Compound; Symmetry; Case; Method; Remark; Result; experiment
Hg4As; R-3m, #166; -; DFT (PBEsol); -; V/N 22.3 Å³/atom; -
Ca2AgSn; Amm2, #38; +2.4% biaxial strain in (100), no Poisson relaxation; revPBE; doubtful: the k-mesh, or the interpolation on it, may be too coarse; "DOS near EF (about ±0.2 eV) 0.557 states/eV per atom; mean magnitude of the group velocity on the Fermi surface 4.269 10⁵ m/s"; -
BaSrHf2O6; Amm2, #38; -; r²SCAN+rVV10; -; computed direct gap Eg,dir 4.519 eV; -
VHfCN; P4/mmm, #123; -; DFT (r2SCAN); doubtful: the run may have ended in a false, metastable or unconverged electronic or spin state; magnetic moment per atom 0.00 μ_B/atom; -
AlB7As8; Fmm2, #42; -; PBE+D3(BJ); doubtful: the gap is so narrow that the bands may be inverted; hole effective mass (harmonic mean over directions) 0.563 mₑ; -
RuCo4Si10; C2/m; -; DFT (r2SCAN); -; V/N 12.9 Å³/atom; -
MgCu3O4; Pm, #6; -; PET-OMat-S (machine-learned potential); -; "VRH shear modulus G 22.06 GPa; Hill-averaged Young's modulus 61.15 GPa; ν (Hill average) 0.386; polycrystalline longitudinal elastic wave velocity vl 4.898 km s⁻¹; speed of sound (shear waves, polycrystal) 2.110 km s⁻¹; Debye characteristic temperature from elastic data 312.8 K"; -
Mg3CdZn2Se6; P3m1, #156; -; DFT (PBE); doubtful; "one-third of the trace of the high-frequency dielectric tensor 5.946; static refractive index n(0) averaged over directions 2.438"; -
Mg3Cd3S4Se2; Cm; +2.25% shear strain between [010] and [001]; DFT (PBEsol); doubtful; me* 0.26 mₑ; -
K2TaNbO6; R3m; -; LAK; -; computed direct gap Eg,dir 2.822 eV; -
ordered Ge0.625Sn0.375; Amm2, #38; P = 5 GPa; DFT (PBE); -; V/N 26.2 Å³/atom; -
lithium manganese dioxide; Fddd, #70; -2.25% biaxial strain in (001), no Poisson relaxation; RPBE; -; largest atomic spin magnetic moment 3.337 μB; LiMnO2 (Pmmn): ordered moment = 3.69 μB (for Mn, at 11 K, by neutron diffraction, on a powder)
Na4LiF5; R-3m; -; PBE+D3; -; computed direct gap Eg,dir 6.492 eV; -
ordered CoGe0.25Si0.75; R3, #146; -; DFT (PBEsol); -; "cell parameter a 6.254 Å; unit cell dimension c 7.711 Å; density ρ 7.488 g/cm3; mean nearest-neighbor separation 2.312 Å"; -
MgZnGeO4; I212121; -1.2% uniaxial strain along [010]; rigid-ion Morse (force field); -; V/N 12.2 Å³/atom; -
GaAl7N8; P3m1; -; PBE0@PBE; -; computed band gap Eg 5.35 eV; -